## SnZnSe2 in P3m1
PBEsol+D3 results
atomic volume: 26.6 Å³ per atom

## TlRhS2 in R3m
hybrid DFT (HSE06) results
atomic volume: 20.3 Å³ per atom

## TaAu2Pd in Pmmn
DFT (PBEsol) results
atomic volume: 16.2 Å³ per atom

## Ta2SnTe3S3 in Cm
r²SCAN+D3(BJ) results
atomic volume: 25.0 Å³ per atom

## Al8C2S7O in Cm, +0.75% biaxial strain in the (010) plane
DFT (PBEsol) results
atomic volume: 18.5 Å³ per atom

## HfNb2MoAs4 in Pmm2
DFT (r2SCAN) results
atomic volume: 17.7 Å³ per atom

## TiTaNbMo6 in P312
DFT (PBEsol) results
atomic volume: 15.8 Å³ per atom

## β-BeO, +3% equibiaxial strain in (100)
WC results
atomic volume: 7.5 Å³ per atom
lab value: unstrained BeO (P42/mnm): volume = 6.97 Å³/atom (diffraction)

## TiW3S4Se4 in P3m1
rVV10 results
atomic volume: 20.2 Å³ per atom

## Fe5Si in P-62m, +1% equibiaxial strain in (0001)
BLYP results
remark: doubtful
atomic volume: 12.2 Å³ per atom

## PdAg2Se in Cmcm, -1.5% equibiaxial strain in (001)
PET-OMAD-S (machine-learned potential) results
atomic volume: 17.5 Å³ per atom

## Co2Ni3Al3 in Amm2
DFT (PBEsol) results
atomic volume: 11.2 Å³ per atom

## C3Cl3N3 in C2/c, at 8 GPa
r²SCAN+D4 results
atomic volume: 13.0 Å³ per atom
lab value: C3Cl3N3 (Pmmn) at ambient pressure: volume = 21.63 Å³/atom (diffraction)

## TiPdSi in Pnma
DFT (r2SCAN) results
atomic volume: 14.7 Å³ per atom

## MoIrRh3Ni3 in P-4m2
DFT (PBEsol) results
atomic volume: 12.7 Å³ per atom

## Sc5GaTe4 in I4/m, pressurized to 0.5 GPa
PET-OMat-S (machine-learned potential) results
atomic volume: 24.8 Å³ per atom

## C12H12S4 in P21/c
PET-MAD-S 1.6+D3(BJ) (machine-learned potential) results
atomic volume: 10.1 Å³ per atom
lab value: volume = 10.66 Å³/atom (296 K, diffraction)

## SnBr2 in Pnma, +3% axial strain in the [001] direction
rev-vdW-DF2 results
atomic volume: 31.2 Å³ per atom

## Ba2CaMgCd2P2As2 in Cm
hybrid DFT (HSE06) results
atomic volume: 26.3 Å³ per atom

## BaAg2SnSe4 in I-42m
MACE-MPA-0 (machine-learned potential) results
atomic volume: 28.8 Å³ per atom
lab value: BaAg2SnSe4 (I222): volume = 27.81 Å³/atom (298 K, diffraction)

## TaPtNi2Al4 in R3m
hybrid DFT (HSE06) results
atomic volume: 14.2 Å³ per atom

## Ag4SeF2 in P2/m
DFT (r2SCAN) results
atomic volume: 18.7 Å³ per atom

## TaRu3 in I4/mmm
MACE-MPA-0 (machine-learned potential) results
atomic volume: 14.8 Å³ per atom

## MgS2O7 in P-1
DFT (PBEsol) results
atomic volume: 13.6 Å³ per atom